Calculated properties

yttrium zirconate pyrochlore was studied in DFT (PBEsol), where its volume equals 12.9 Å³/atom.
InN (indium nitride) (ε_[0001] = +1.6%, uniaxial) was studied in WC, where its energy relative to the unstrained cell equals 1.906 meV/atom and its uniaxial stress, positive in tension equals 2.485 GPa.
Within DFT (PBE), Lu3C2I [P-3m1] is found to have a lowest optical phonon at the zone centre (negative if imaginary) of 24.56 cm⁻¹.
InGa2P3 [P3m1] (+0.5% biaxial strain in the (0001) plane) was studied in PET-OMAD-S (machine-learned potential), where its energy relative to the unstrained cell equals 0.511 meV/atom and its mean in-plane stress, positive in tension equals 0.747 GPa.
hexagonal RhMnGe [P-62m, hexagonal] (ε_[1-100] = -2%, uniaxial) was studied in DFT (PBEsol), where its lattice constant a equals 6.389 Å, its lattice constant c equals 3.596 Å, its density equals 8.924 g/cm³, its mean distance to the nearest neighbour equals 2.489 Å, its shortest distance from Rh to its first shell of neighbours equals 2.415 Å and its longest distance from Rh to its first shell of neighbours equals 2.448 Å. Measurements on unstrained RhMnGe (C22 type, P-62m) find a = 6.55, c = 3.56 Å.
Within DFT (PBE), cubic Co$_2$Hf$_3$Ge [Fd-3m, cubic] is found to have a net moment of 0.00 μB/atom.
LaPd2In [P63/mmc] (at 2 GPa) was studied in DFT (r2SCAN), where its volume equals 21.7 Å³/atom. In the lab, LaPd2In (P63/mmc) at ambient pressure shows a volume of 21.84 Å³/atom (293 K, diffraction).
orthorhombic PtHfSi$_2$ [Pmn2$_1$, orthorhombic] was studied in rev-vdW-DF2, where its density of states within about 0.2 eV of the Fermi level equals 0.299 states/eV per atom.
orthorhombic NiMnZr [Amm2, orthorhombic] was studied in DFT (PBE), where its largest spin moment on one atom equals 1.810 μB.
CaLa2TiO6 [P21/c] (-0.75% uniaxial strain along [010]) was studied in MACE-MPA-0 (machine-learned potential), where its energy relative to the unstrained cell equals 0.360 meV/atom and its uniaxial stress, positive in tension equals -1.109 GPa.
Within DFT (PBE), tetragonal TiZrSn$_2$O$_4$S$_2$ [I4mm, tetragonal] (remark: doubtful: it includes the strain energy of another functional's geometry) is found to have an energy of formation of -1.88 eV/atom.
Within MACE-MPA-0 (machine-learned potential), orthorhombic Fe$_3$CoB$_2$ [Fmm2, orthorhombic] is found to have a bulk modulus of 233 GPa.
Within GFN1-xTB (tight binding), wurtzite InAs [P63mc] (+1% biaxial strain in the (0001) plane) is found to have a volume of 28.5 Å³/atom. Experimentally, unstrained InAs (F-43m) has a volume of 27.79 Å³/atom (diffraction).
Within DFT (PBE), monoclinic Ti$_2$N$_2$O [Cc, monoclinic] ((001) in-plane biaxial strain of -3.6%, no out-of-plane cell relaxation) (remark: doubtful) is found to have a hole mass (harmonic mean over directions) of 1.058 m_e.
Within DFT (PBE), tetragonal Pt$_3$Pd [P4/mmm, tetragonal] (remark: doubtful: it includes the strain energy of another functional's geometry) is found to have an energy of formation of 0.01 eV/atom.
tetragonal Pb$_2$RbI$_5$ [I4/mcm, tetragonal] ((110) in-plane biaxial strain of +2.25%, no out-of-plane cell relaxation) was studied in PBE+D3(BJ), where its energy relative to the unstrained cell equals 4.240 meV/atom and its mean in-plane stress, positive in tension equals 0.755 GPa.
Within GFN1-xTB (tight binding), monoclinic GaIn$_3$N$_4$ [Pm, monoclinic] (strained +3.6% in shear between [010] and [100]) is found to have a lowest optical phonon at the zone centre (negative if imaginary) of 67.39 cm⁻¹.
Within PET-OMat-S (machine-learned potential), trigonal BaBSiH [P3m1, trigonal] (remark: without LO-TO splitting) is found to have a top optical phonon of 2028 cm-1.
Within PET-OMat-S+D3(BJ) (machine-learned potential), monoclinic Al$_2$Ga$_3$InN$_6$ [Cm, monoclinic] ((001)-plane biaxial strain: -2%) is found to have a volume of 11.5 Å³/atom.
tetragonal WAlGaO$_6$ [P-42$_1$m, tetragonal] ((001)-plane biaxial strain: +1%) was studied in DFT (PBE), where its volume equals 10.5 Å³/atom.
Within DFT (PBEsol), GeSi2 [P-3m1] (+3.6% biaxial strain in the (0001) plane, other dimensions held) is found to have an energy relative to the unstrained cell of 33.73 meV/atom and a mean in-plane stress, positive in tension of 6.646 GPa.
Within DFT (PBE), MgZnO2 [P3m1] (+1% biaxial strain in the (0001) plane) is found to have a strain normal to the (0001) plane of -1.080 %.
Within DFT-LDA, orthorhombic Cd$_3$SiTe [Pmmm, orthorhombic] is found to have a volume of 23.6 Å³/atom.
tetragonal AlScLa$_2$O$_6$ [P4/mmm, tetragonal] was studied in DFT-LDA, where its energy of formation equals -3.71 eV/atom.
trigonal InAg$_2$Au [P3m1, trigonal] ((11-20) in-plane biaxial strain of +2.4%, no out-of-plane cell relaxation) was studied in DFT (PBE), where its mean distance to the nearest neighbour equals 2.963 Å, its shortest distance from In to its first shell of neighbours equals 3.034 Å and its longest distance from In to its first shell of neighbours equals 3.142 Å.
C [R-3m] (+1.2% biaxial strain in the (0001) plane) was studied in rev-vdW-DF2, where its energy relative to the unstrained cell equals 9.340 meV/atom and its mean in-plane stress, positive in tension equals 13.66 GPa.
tetragonal Si$_2$GeSn [P-4m2, tetragonal] ((001)-plane biaxial strain: -1%) was studied in DFT (PBE), where its theoretical band gap equals 0.19 eV.
EuB2O4 [Pbcn] was studied in PBE+U, where its largest spin moment on one atom equals 6.740 μB.
Within DFT (PBEsol), monoclinic AlSc$_3$N$_4$ [C2/m, monoclinic] is found to have a volume of 10.5 Å³/atom.
tetragonal NiCoW$_8$Si$_2$ [P422, tetragonal] ((001)-plane biaxial strain: -4.5%) was studied in MACE-MPA-0 (machine-learned potential), where its volume equals 13.6 Å³/atom.
AlN [P-6m2] was studied in rSCAN, where its energy of formation equals -0.75 eV/atom. In the lab, AlN (P63mc) shows a formation enthalpy of -318 kJ/mol (298 K, Kubaschewski thermochemical tables).
Within DFT (PBE), rhombohedral barium titanate ((0001)-plane biaxial strain: +3%) is found to have a strain normal to the (0001) plane of -0.556 %.